Calculations on As incorporated on the Te sublattice (As_{Te}) (site 4 of 5) in Hg₅ZnSeTe₅ in P1, #1 (substituted fraction x = 1/15) with DFT (LDA) (remark: doubtful: it includes the strain energy of another functional's geometry) yield a substitutional energy of 0.78 eV.
Calculations on VPd₂NiGe₂(001) in P-4m2, #115 (6.6 Å slab) with DFT-HSE06 yield an electronic density of states near the Fermi level (within about 0.2 eV) of 0.252 states/eV per atom, a spin polarization near EF of -32.68 % and a maximum site-projected spin moment of 1.975 Bohr magnetons.
With DFT-HSE06, we obtain for Hf₆CuTe₂ in P-62m, #189 a volume per atom of 20.7 Å³/atom.
Calculations on Ni substituting for Pd (8-fold site) in Mg3Pd4Al2 in P-3m1 (1 in 16) with N12 yield an electronic density of states near the Fermi level (within about 0.4 eV) of 0.384 states/eV per atom.
With PBE0, we obtain for KLiAg₂I₄ in I222, #23 a median of the energy distribution of optical transitions of 8.175 eV.
Calculations on a neutral Cs interstitial in CsLiHgSe2 in C2/m (30-atom cell) with DFT-r2SCAN yield a largest displacement of a host atom of 1.195 Å.
With DFT-r2SCAN, we obtain for In₄Sn₄BiSb₃ in P3m1, #156 an enthalpy of formation of 0.01 eV/atom.
In experiments on KH (Fm-3m), a = 5.704 Å (293 K, synchrotron powder XRD). With DFT-r2SCAN, we obtain for NaCl-type potassium hydride a unit cell dimension a of 5.654 Å.
Calculations on CrTi₂NbN₄ in P2/m, #10 with DFT-r2SCAN yield a unit cell dimension a of 5.205 Å, a b-axis lattice constant of 3.018 Å, a c-axis lattice parameter of 5.255 Å, a crystal density of 6.327 g/cm3, a mean NN distance of 2.116 Å and a Nb–neighbour distance averaged over the 6 closest atoms of 2.172 Å.
Calculations on a nanosheet of Zr₂TiPdTe₈ in Pm, #6 (1 monolayer) with DFT-r2SCAN (remark: doubtful: it includes the strain energy of another functional's geometry) yield an enthalpy of formation of -0.76 eV/atom.
With GAM, we obtain for MoNi₂(11-20) in P6/mmm, #191 (10.1 Å slab) a work function φ of 4.64 eV.
Calculations on Sr₂SiF₈(001) in C2/m, #12 (4.4 Å slab) with r2SCAN+SOC (remark: doubtful: it includes the strain energy of another functional's geometry) yield a surface energy γ of 0.38 J m-2.
Calculations on CoNiCu in P4mm, #99 with DFT-PBEsol yield a magnetic moment of 0.73 μB/atom.
Calculations on a nanosheet of NbSn₂PtS₈ in P2/m, #10 (2L) with rVV10 (remark: doubtful) yield an electronic density of states near the Fermi level (within about 0.2 eV) of 0.331 states/eV per atom.
Calculations on AcOH(10-10) in R-3m, #166 (6.0 Å slab) with BEEF-vdW yield an ionisation energy of 4.21 eV.
With DFT-HSE06, we obtain for LiGaS₂ (lithium gallium disulfide) in I-42d, #122 an enthalpy of formation of -1.14 eV/atom.
Calculations on Be substituting for Bi in Bi2Si3O9 in P63/m (1 in 4) with DFT-HSE06 (remark: doubtful: a missing or small moment may come from starting with too little spin, or none) yield a theoretical largest Eg near the Fermi energy of 5.479 eV and a theoretical HOMO-LUMO gap of 0.000 eV.
Calculations on CaSc4Zn5 in P4/mmm with DFT-HSE06 (remark: doubtful: it includes the strain energy of another functional's geometry) yield an enthalpy of formation of -0.35 eV/atom.
With r2SCAN+D3(BJ), we obtain for a nanosheet of Sb₂SeTe₂ in P-1, #2 (2L) a mean NN distance of 2.921 Å, a height difference Δz between the highest and lowest atoms of 17.59 Å and a mean interlayer distance of 10.19 Å.
Calculations on GaAlGe(110) in F-43m, #216 (6.6 Å slab) with DFT-r2SCAN yield a mean NN distance of 2.658 Å, a film thickness t from the outermost nuclear positions of 4.848 Å and a separation of the closest pair of atoms of 2.603 Å.
Calculations on a neutral Zn-site vacancy (V_{Zn}) in Nb₄Ru₅Zn in P4/mmm, #123 (40-atom simulation cell, with respect to the elemental phases) with r2SCAN+D3(BJ)-ATM yield a formation energy of 1.92 eV.
Calculations on NaLiZnSe₂(010) in C2/m, #12 (6.1 Å slab) with DFT-r2SCAN yield an ionisation energy of 4.77 eV.
With r2SCAN-L, we obtain for a neutral Hf-site vacancy (V_{Hf}) in Hf₆N₂O in P-31m, #162 (27-atom simulation cell, with respect to the elemental phases) (remark: doubtful: it includes the strain energy of another functional's geometry) a formation energy of 3.40 eV.
Calculations on Br substituting for P in Y6SbP2Se3 in P-1 (1 in 6) with DFT-PBEsol yield an electronic density of states near the Fermi level (within about 0.4 eV) of 0.358 states/eV per atom.
When BaPdCl4 (Pbcn) is measured, a = 6.867, b = 12.588, c = 7.502 Å (diffraction, on the paper's own axes). Calculations on BaPdCl₄ in Pbcn, #60 with DFT-HSE06 yield a unit cell dimension a of 6.968 Å, a b-axis lattice constant of 12.65 Å and a c-axis lattice parameter of 7.651 Å.
Calculations on a nanosheet of Ag₂RhBr₆ in P-31m, #162 (1 monolayer) with DFT (LDA) (remark: doubtful) yield a work function φ of 6.29 eV.
Calculations on RhIn₃ in Pnma, #62 with DFT-r2SCAN yield an enthalpy of formation of -0.36 eV/atom.
Calculations on Ru incorporated on the In sublattice (Ru_{In}) in InAs (indium monoarsenide) (substituted fraction x = 1/16) with DFT-r2SCAN yield a substitutional energy of 2.23 eV.
With DFT-PBEsol, we obtain for neutral interstitial Sn (Snᵢ) in KNaSn₂Cl₆ in R3, #146 (30-atom simulation cell, with respect to the elemental phases) a formation energy of 1.42 eV.
Calculations on Fe₁₀GaAl₅ in C2, #5 with DFT-HSE06 yield an electronic density of states near the Fermi level (within about 0.4 eV) of 0.326 states/eV per atom, a spin polarization near EF of -45.90 % and a maximum site-projected spin moment of 2.902 Bohr magnetons.
With r2SCANh, we obtain for Sr incorporated on the Ba sublattice (Sr_{Ba}) in Ba₂Sc₂O₅ in Pbam, #55 (substituted fraction x = 1/8) a theoretical largest Eg near the Fermi energy of 3.932 eV and a theoretical HOMO-LUMO gap of 3.932 eV.
Calculations on Cd incorporated on the In sublattice (Cd_{In}) (site 2 of 3) in Pt₃In₂ in P6₃/mmc, #194 (substituted fraction x = 1/16) with DFT-r2SCAN (remark: doubtful) yield a substitutional energy of 0.78 eV.